Simulation summary

Formula & Space group & Case & Functional & Remark & Largest local spin magnetic moment μ_spin [μ_B] & expt. \\
\hline
H12CuSnN2O6 & P-1, no. 2 & - & HSE & - & 0.708 & - \\
MgNiTi2O6 & R3 & at 7.5 GPa & HSE & - & 1.687 & - \\
Li2MnF6 & P4_2/mnm, no. 136 & - & GGA-PBEsol & - & 2.700 & - \\
La2TiNiO6 & P4/mmm, no. 123 & - & LDA+U & doubtful & 1.703 & La2TiNiO6 (P21/c): ordered moment 2.05 μB (for Ni, 1.5 K, neutron powder diffraction) \\